formula	space group	system	method	remark	result	experiment
TiTaO4	Cmc21	-	DFT-PBE	-	DOS within ~0.4 eV of E_F 0.307 states/eV per atom; spin polarisation near the Fermi level 76.83 %; maximum local spin moment 0.841 μB	-
Fe₃RuW₂	Ama2	-	PW91	-	DOS within ~0.4 eV of E_F 1.150 states/eV per atom; spin polarisation near the Fermi level 6.16 %; maximum local spin moment 1.184 μB	-
Hf2VN3	C2/m	-	TPSS	-	DOS within ~0.4 eV of E_F 0.517 states/eV per atom	-
GaSb	Pa-3	-	DFT-PBEsol	-	DOS within ~0.4 eV of E_F 0.178 states/eV per atom; E − E(P4/mmm) -152.6 meV atom⁻¹	-
AgInO	Cmme	-	DFT (LDA)	-	DOS within ~0.4 eV of E_F 0.134 states/eV per atom	-
Cu₂AsCl	P-6m2	8 GPa	PBE+D3(BJ)	-	DOS within ~0.4 eV of E_F 0.262 states/eV per atom	-
Cu₈HfSrGe₂	Cmmm	under biaxial strain of -0.8% in the (010) plane	DFT-PBEsol	-	DOS within ~0.4 eV of E_F 0.415 states/eV per atom; mean in-plane stress (negative in compression) -1.870 GPa	-
Ga₂NSb	Cm	-	DFT (LDA)	-	DOS within ~0.4 eV of E_F 0.195 states/eV per atom	-
Sn₂CuAu	R3	(0001) biaxial strain, ε_∥ = +2%, ε_⊥ = 0	RPBE	-	DOS within ~0.4 eV of E_F 0.412 states/eV per atom; ΔE vs. the undeformed cell 7.846 meV atom⁻¹; mean in-plane stress (negative in compression) 2.451 GPa	-
W4Hf3Si5	Cm	+1.5% biaxial strain in the (001) plane	r2SCAN+rVV10	-	DOS within ~0.4 eV of E_F 0.465 states/eV per atom	-
Ti₃C₂Al MAX phase	-	-	DFT-PBEsol	-	DOS within ~0.4 eV of E_F 0.316 states/eV per atom	-
NbTa₂CN₂	Cm	Cm chemical order, 67% hetero-pairs	DFT (r2SCAN)	-	DOS within ~0.4 eV of E_F 0.220 states/eV per atom	-
VO (vanadium monoxide)	I-4m2	in the FeO lattice	DFT-PBE	-	DOS within ~0.4 eV of E_F 0.853 states/eV per atom; maximum local spin moment 1.380 μB	-
Mo₃TaS₈	P-6m2	-	DFT (r2SCAN)	-	DOS within ~0.4 eV of E_F 0.165 states/eV per atom	-
Mo₂Y₂O₇ pyrochlore	-	-	SCAN	-	DOS within ~0.4 eV of E_F 0.211 states/eV per atom; spin polarisation near the Fermi level 99.94 %; maximum local spin moment 1.754 μB	-
Ti₃ZrSi₈	Amm2	[010] axis strained uniaxially by -0.8%	LAK	-	DOS within ~0.4 eV of E_F 0.251 states/eV per atom	-
Si₈Ge₃C₃Sn₂	P3m1	[0001] axis strained uniaxially by -1%	DFT (r2SCAN)	-	DOS within ~0.4 eV of E_F 0.158 states/eV per atom; ΔE vs. the undeformed cell 1.239 meV atom⁻¹; σ_uniaxial (tensile > 0) -2.216 GPa	-
TaWTe₄	P-3m1	-	DFT (r2SCAN)	-	DOS within ~0.4 eV of E_F 0.396 states/eV per atom	-
NbTa₅C₆	Pmmm	under biaxial strain of +0.75% in the (001) plane	DFT-PBEsol	-	DOS within ~0.4 eV of E_F 0.317 states/eV per atom; ΔE vs. the undeformed cell 2.601 meV atom⁻¹; mean in-plane stress (negative in compression) 5.191 GPa	-
WAsI	Pm	under biaxial strain of -4.5% in the (001) plane	r2SCAN+rVV10	-	DOS within ~0.4 eV of E_F 0.451 states/eV per atom	-
δ-molybdenum mononitride	P6₃mc	under biaxial strain of +2.25% in the (0001) plane	optB88-vdW	-	DOS within ~0.4 eV of E_F 0.382 states/eV per atom	-
Al₃Ga₃N₅As	Cm	(010) biaxial strain, ε_∥ = +2%, ε_⊥ = 0	LAK	-	DOS within ~0.4 eV of E_F 0.045 states/eV per atom	-
TaW₃S₇Se	P3m1	-	PBE+rVV10L	-	DOS within ~0.4 eV of E_F 0.181 states/eV per atom	-
Nb₂CN	Pm	-	optB86b-vdW	-	DOS within ~0.4 eV of E_F 0.370 states/eV per atom	-
spinel Ni₂ZnO₄	-	-	DFT-PBEsol	-	DOS within ~0.4 eV of E_F 0.534 states/eV per atom; spin polarisation near the Fermi level 83.43 %; maximum local spin moment 0.774 μB	-
Ni₉Mo₂Ti	R3m	[0001] axis strained uniaxially by -0.5%	DFT (LDA)	-	DOS within ~0.4 eV of E_F 0.894 states/eV per atom	-
Nb₃TaS₈	P3m1	in the TaNb₃Se₈ lattice	PBE+D3(BJ)	doubtful	DOS within ~0.4 eV of E_F 0.706 states/eV per atom	-
CoFe₂O₄ (cobalt ferrite)	Fd-3m	20 GPa	DFT-PBEsol	-	DOS within ~0.4 eV of E_F 0.772 states/eV per atom; spin polarisation near the Fermi level -85.29 %; maximum local spin moment 2.075 μB	-
GaPt₈Sc₂Sb	R3m	3 GPa	DFT-PBEsol	-	DOS within ~0.4 eV of E_F 0.457 states/eV per atom	-
L10 iron palladium	P4/mmm	magnetic ordering: ferromagnetic	DFT-PBE	-	DOS within ~0.4 eV of E_F 0.714 states/eV per atom; spin polarisation near the Fermi level -58.22 %; maximum local spin moment 2.872 μB	FePd (P4/mmm): ordered moment = 3.01 μB (for Fe, extrapolated from room temperature to 0 K, by neutron diffraction)
Ni₃Pt₄CoSi₈	Pm	-	WC	-	DOS within ~0.4 eV of E_F 0.274 states/eV per atom	-
Mn₂LiS₄	Fd-3m	-	DFT (r2SCAN)	doubtful	DOS within ~0.4 eV of E_F 0.390 states/eV per atom; spin polarisation near the Fermi level 77.07 %	-